Calculated properties

Calculations on FeKP [P4/nmm] with r2SCAN+rVV10 yield a heat of formation of -0.43 eV atom⁻¹.
Calculations on ordered Hg0.4Cd0.4Zn0.2Te [I-4m2] with r2SCANh yield a heat of formation of -0.46 eV atom⁻¹.
Calculations on Fe5Ge2B [I4/mcm] with r2SCAN yield a heat of formation of -0.01 eV atom⁻¹.
Calculations on YAg4Ga3S8O32 [C2/m] with r2SCANh yield a heat of formation of -1.57 eV atom⁻¹.
Calculations on hexagonal Ge2Sb2Te5 [P-3m1] with r2SCAN+rVV10 yield a heat of formation of -0.07 eV atom⁻¹. Experimentally, it has a formation enthalpy of -96.16 kJ/mol, or -0.1107 eV/atom (layered tetradymite-like, 298 K, silver-saturated, extrapolated from 455-505 K, EMF of galvanic cells).
Calculations on Nb3Al (triniobium aluminide) [Cmcm] with r2SCAN yield a heat of formation of -0.23 eV atom⁻¹. Experimentally, Nb3Al (Pm-3n) has a formation enthalpy of -77 kJ/mol (powder, 298 K, Knudsen effusion vapour pressure).
With r2SCAN, we obtain for Cu2Ni5V [I4/mmm] a heat of formation of -0.09 eV atom⁻¹.
Calculations on La3Ge2Si2 [C2/m] with r2SCAN yield a heat of formation of -0.86 eV atom⁻¹.